We ran WC on tetragonal CuCo₄Lu₅ in No. 123 and found that its density of states within about 0.2 eV of the Fermi level is 0.598 states/eV per atom, its spin polarisation near the Fermi level is 1.06 % and its largest spin moment on one atom is 0.681 μB.
When orthorhombic Ga₆InAs₅Sb₂ in No. 44 (-2% biaxial strain parallel to (001)) is calculated with PET-OMAD-S (machine-learned potential), the energy relative to the unstrained cell is 5.431 meV/atom and the mean in-plane stress, positive in tension is -1.785 GPa.
When hexagonal GaCuLu in No. 194 is calculated with PBEsol+D3(BJ), the calculated band gap is 0.00 eV.
When tetragonal Na₂Cs₂OIBr in No. 107 is calculated with PBEsol0, the calculated smallest direct gap is 3.401 eV.
We ran HSE06 hybrid DFT on tetragonal ordered InP₀.₆Sb₀.₄ in No. 119 and found that its calculated smallest direct gap is 0.520 eV.
We ran DFT-LDA on CaCu2Se2 in P-3m1 and found that its lowest optical phonon at the zone centre (negative if imaginary) is 54.68 cm⁻¹.
We ran SCAN on monoclinic BiAlSe in No. 11 ([010] axis strained by +2.4%, remaining dimensions unchanged) and found that its calculated smallest direct gap is 0.932 eV.
We ran r2SCAN meta-GGA on Ag2ZnGeTe4 in I-42m and found that its formation energy is -0.19 eV per atom.
When tetragonal WK₂RbS₄ in No. 121 is calculated with r2SCAN meta-GGA, the density of states within about 0.4 eV of the Fermi level is 0.553 states/eV per atom and the highest zone-centre vibration of the computed cell is 430.6 cm⁻¹.
When cubic CoFe₂ in No. 227 (fixed Fe₂Pd cell) is calculated with EAM (force field), the lowest optical phonon at the zone centre (negative if imaginary) is -40.79 cm⁻¹.
We ran HSEsol on FeCo3B2 in Fmm2 and found that its volume is 8.7 Å³ per atom.
When trigonal Al₂In₄PAs₅ in No. 156 is calculated with r2SCAN meta-GGA, the density is 4.876 g/cm³, the mean distance to the nearest neighbour is 2.536 Å, the lattice constant a is 4.178 Å, the lattice constant c is 20.70 Å and the mean distance from the As site to its 4 nearest neighbours is 2.581 Å.
When monoclinic La₄N₂S₂Se in No. 12 is calculated with HSE06 hybrid DFT, the volume is 25.8 Å³ per atom.
When Cu3SbS4 in P-43m is calculated with GGA-PBEsol, the volume is 19.0 Å³ per atom. In the lab, Cu3SbS4 (I-42m) shows a volume of 19.49 Å³/atom (diffraction).
When tetragonal GaMg₂AgO₄ in No. 121 is calculated with HSE06 hybrid DFT, the calculated band gap is 2.44 eV.
When ZnPbO3 in R-3 is calculated with QSGW, the calculated band gap is 2.20 eV.
When orthorhombic NiPtMoV in No. 47 is calculated with PET-OMat-S (machine-learned potential), the bulk modulus is 223 GPa.
When LiO8 in Cm is calculated with DFT-LDA, the volume is 9.4 Å³ per atom.
When tetragonal Ga₄SiO₄ in No. 82 is calculated with SevenNet-l3i5 (machine-learned potential), the shear modulus (Hill average) is 23.93 GPa, the Young's modulus (Hill average) is 64.60 GPa, the elastic constant C11 is 87.24 GPa, the elastic constant C12 is 52.77 GPa, the elastic constant C13 is 67.02 GPa and the elastic constant C33 is 112.9 GPa.
When tetragonal vanadium monoxide (VO) in No. 129 is calculated with PBEsol+DMFT, the largest lasting moment of a d shell in the paramagnet is 0.527 μB, the largest instantaneous moment of a d shell is 1.795 μB and the mass enhancement of the quasiparticles is 1.776.
When hexagonal YFCl₂ in No. 194 is calculated with PET-MAD-S 1.6+D3(BJ) (machine-learned potential), the formation energy is -3.29 eV per atom.
When Hg2GeTe4 in I-4 (+3.38% shear strain between [001] and [100]) is calculated with GGA-PBEsol, the energy relative to the unstrained cell is 2.089 meV/atom and the shear stress is 0.626 GPa.
When NaBiSn2O6 in R3 is calculated with SevenNet-0 (machine-learned potential), the lowest optical phonon at the zone centre (negative if imaginary) is 117.2 cm⁻¹.
When trigonal Zn₃Cd₂MgSe₆ in No. 156 is calculated with PBEsol+D3(BJ), the calculated smallest direct gap is 0.889 eV.